Simulation summary

formula	symmetry	system	experiment	functional	remark	average electron effective mass [m₀]
Zn2SeO	#115	-	-	GGA-PBEsol	-	0.07
ordered Mg0.4Cd0.2Zn0.4Se	#119	-	-	r²SCAN	-	0.16
C14H14N4O4	#2	at 2 GPa	-	HSE06+D3(BJ)	doubtful	2.38
WZ InP	-	+0.75% shear strain between [0001] and [1-100]	InP (P63mc): electron mass 0.078 m_e (nanostructure, along c, magneto-photoluminescence up to 29 T)	vdW-DF-cx	-	0.05
C5H12N2S	#14	-	-	HSE06+D3(BJ)	doubtful	2.96
ordered ZrRhSb0.75As0.25	#215	-	-	r²SCAN	doubtful	2.00
CaSeO3	#14	+0.75% biaxial strain in the (010) plane	-	r²SCAN	-	1.33
TiSn3S6Se2	#166	-	-	r²SCAN	-	0.54